Computed values

crystal, space group, case, experiment, theory, V/N [Å³/atom]
MnGaS2I, "P2/m, No. 10", -, -, GGA-PBEsol, 23.5
CdZnSi, "P-6m2, No. 187", -, -, GGA-PBE, 19.4
Zn2SiO4 (zinc silicate), "I-42d, No. 122", "biaxial ε∥ = -2%, (001) plane", unstrained Zn2SiO4 (R-3): volume = 12.42 Å³/atom (diffraction), GGA-PBE, 11.6
ZnCdBi4O12, "Pm, No. 6", "biaxial ε∥ = -1.6%, (100) plane", -, GGA-PBE, 14.2
LiICl2, R-3m, -, -, PET-OMat-S+D3(BJ) (machine-learned potential), 31.2
MgHgO10, C2/m, -, -, GGA-PBEsol, 11.2
InAlPSb, R3m, +1.5% biaxial strain in the (0001) plane, -, GGA-PBE, 28.5
In4Te2SeS, "P3m1, No. 156", -, -, vdW-DF-cx, 31.2
MnCd2Ge, "P-42m, No. 111", -, -, GGA-PBE, 19.3
ThSi2 (thorium disilicide), "I41/amd, No. 141", -, volume = 20.35 Å³/atom (diffraction), GGA-PBEsol, 20.0
Sr2Ti2Sb2OF2, "I4/mmm, No. 139", -, -, BLYP, 21.0
Cu (copper), -, -, "volume = 11.49 Å³/atom (180 K, diffraction)", PW91, 12.0
WNb2VO8, "Pm, No. 6", -, -, GGA-PBEsol, 11.0
SnHfS4, "P3m1, No. 156", -, -, PET-OMat-S+D3(BJ) (machine-learned potential), 22.2
CaY, "Pm-3m, No. 221", -, -, r²SCAN, 36.3
GeHf2O6, "C222, No. 21", -, -, SevenNet-0 (machine-learned potential), 22.3